We ran mTASK on orthorhombic KAgO2 [Pmmm, #47] and found that its calculated widest gap in the density of states around E_F is 1.631 eV and its calculated energy gap between occupied and unoccupied states is 1.631 eV.
We ran DFT-r2SCAN on a neutral W vacancy (site 2 of 4) in W4MoS7Se3 [Cm] (30-atom cell) and found that its calculated widest gap in the density of states around E_F is 0.273 eV and its calculated energy gap between occupied and unoccupied states is 0.000 eV.
We ran DD-r²SCANH on rhombohedral ordered Mg0.25Cd0.75S0.5Se0.5 [R3m, #160] and found that its calculated widest gap in the density of states around E_F is 2.375 eV and its calculated energy gap between occupied and unoccupied states is 2.375 eV.
We ran AK13 on chalcopyrite AgGaTe2 and found that its calculated widest gap in the density of states around E_F is 1.053 eV and its calculated energy gap between occupied and unoccupied states is 1.053 eV. In the lab, AgGaTe2 (I-42d) shows a band gap of 1.32 eV (chalcopyrite, direct).
When a neutral Nb-on-Ga antisite in Ba2GaNbO6 [P4/mmm] (40-atom cell) is calculated with DFT-HSE06, the calculated widest gap in the density of states around E_F is 2.363 eV and the calculated energy gap between occupied and unoccupied states is 0.000 eV.
When Hf substituting for Fe (12-fold site) in Fe3Al2Si3 [P-1] (1 in 12) is calculated with HISS, the calculated widest gap in the density of states around E_F is 0.578 eV and the calculated energy gap between occupied and unoccupied states is 0.578 eV. In experiments on undoped Fe3Al2Si3 (P-1), the band gap is 0.18 eV (polycrystal, Arrhenius plot of resistivity).
We ran HLE16 on tetragonal CrOF3 [P4_1, #76] and found that its calculated widest gap in the density of states around E_F is 1.332 eV and its calculated energy gap between occupied and unoccupied states is 1.332 eV.
We ran DD-r²SCANH on a Si substitutional on O (3-fold site) in orthorhombic HfO2 [Pca2_1, #29] (1 out of 16) and found that its calculated widest gap in the density of states around E_F is 3.390 eV and its calculated energy gap between occupied and unoccupied states is 3.390 eV. In the lab, undoped HfO2 (phase not stated) shows a band gap of 5.8 eV (approximate).
We ran r²SCAN0 on a F substitutional on O in orthorhombic FrCuO [Cmcm, #63] (dopant: F, 12.5%) and found that its calculated widest gap in the density of states around E_F is 1.637 eV and its calculated energy gap between occupied and unoccupied states is 0.000 eV.
We ran DFT-r2SCAN on K3AuSn4 [Pmmn] and found that its calculated widest gap in the density of states around E_F is 0.662 eV and its calculated energy gap between occupied and unoccupied states is 0.662 eV.
We ran DD-r²SCANH on a neutral Zn-on-Mg antisite defect in rhombohedral ordered Mg0.5Zn0.5Ga2O4 [R3m, #160] (cell size N_atoms = 56) and found that its calculated widest gap in the density of states around E_F is 5.028 eV and its calculated energy gap between occupied and unoccupied states is 5.028 eV. In experiments on undoped Mg0.5Zn0.5Ga2O4 (alloy, Fd-3m), the band gap is 4.75 eV (optical absorption).
We ran DFT-HSE06 on a Ge substitutional on Al in monoclinic ordered Sc0.75Al0.25N [P2/m, #10] (1 out of 4) and found that its calculated widest gap in the density of states around E_F is 1.301 eV and its calculated energy gap between occupied and unoccupied states is 0.000 eV.
When a neutral K self-interstitial in monoclinic K2Li2PbO4 [C2/m, #12] (cell size N_atoms = 27) is calculated with DFT-HSE06, the calculated widest gap in the density of states around E_F is 2.399 eV and the calculated energy gap between occupied and unoccupied states is 0.000 eV.
We ran DFT (LDA) on a neutral Mg self-interstitial in orthorhombic ordered Mg1.5Zn0.5SnO4 [Imm2, #44] (cell size N_atoms = 28) and found that its calculated widest gap in the density of states around E_F is 0.933 eV and its calculated energy gap between occupied and unoccupied states is 0.933 eV.
When orthorhombic Ca2Ga2O5 [Ima2, #46] is calculated with M05-2X, the calculated widest gap in the density of states around E_F is 7.590 eV and the calculated energy gap between occupied and unoccupied states is 7.590 eV.
We ran DFT-HSE06 on monoclinic ordered In0.5Al0.5I2 [P2_1/m, #11] and found that its calculated widest gap in the density of states around E_F is 3.462 eV and its calculated energy gap between occupied and unoccupied states is 3.462 eV.
When a neutral C vacancy (next to 2 Si and 2 Ti) in TiSi4C5 [Imm2] (50-atom cell) is calculated with DFT-HSE06, the calculated widest gap in the density of states around E_F is 1.219 eV and the calculated energy gap between occupied and unoccupied states is 1.219 eV.
We ran DFT-PBEsol on a Cl substitutional on S (site 6 of 7) in monoclinic Ag4CdGe2S7 [Cc, #9] (1 out of 14) (remark: doubtful: the moment doesn't fit the electron count, so bands are partly filled on this k-mesh) and found that its calculated widest gap in the density of states around E_F is 0.361 eV and its calculated energy gap between occupied and unoccupied states is 0.000 eV.
When rhombohedral SrNiH6 [R-3m, #166] is calculated with DFT-r2SCAN, the calculated widest gap in the density of states around E_F is 2.520 eV and the calculated energy gap between occupied and unoccupied states is 2.520 eV.
We ran DFT-HSE06 on a neutral N vacancy (next to 1 C) in CoC6N6H8O2 [C2/m] (46-atom cell) and found that its calculated widest gap in the density of states around E_F is 3.556 eV, its calculated energy gap between occupied and unoccupied states is 3.556 eV, its net spin magnetic moment per cell is 5 Bohr magnetons and its highest spin moment of any atom is 2.736 Bohr magnetons.
We ran DFT-r2SCAN on orthorhombic Mg4PbSe5 [Imm2, #44] and found that its calculated widest gap in the density of states around E_F is 1.831 eV and its calculated energy gap between occupied and unoccupied states is 1.831 eV.
We ran DFT-HSE06 on a Mn substitutional on Hg in β-HgS (1 out of 16) and found that its calculated widest gap in the density of states around E_F is 0.444 eV, its calculated energy gap between occupied and unoccupied states is 0.444 eV, its net spin magnetic moment per cell is 5 Bohr magnetons and its highest spin moment of any atom is 4.439 Bohr magnetons. As measured, HgS (F-43m) has an optical gap of 0.54 eV (film, absorption edge from transmission and reflection).
We ran HISS on orthorhombic Sr2SnO4 [Cmce, #64] and found that its calculated widest gap in the density of states around E_F is 5.866 eV and its calculated energy gap between occupied and unoccupied states is 5.866 eV. As measured, Sr2SnO4 (Cmce) has an optical gap of 4.6 eV (roughly, at an unstated temperature, by optical absorption).
We ran HSE06+D3(BJ) on an I substitutional on Se (next to 3 Pt) in monoclinic ZrPtSe4 [C2/m, #12] (1 out of 24) and found that its calculated widest gap in the density of states around E_F is 0.350 eV and its calculated energy gap between occupied and unoccupied states is 0.000 eV.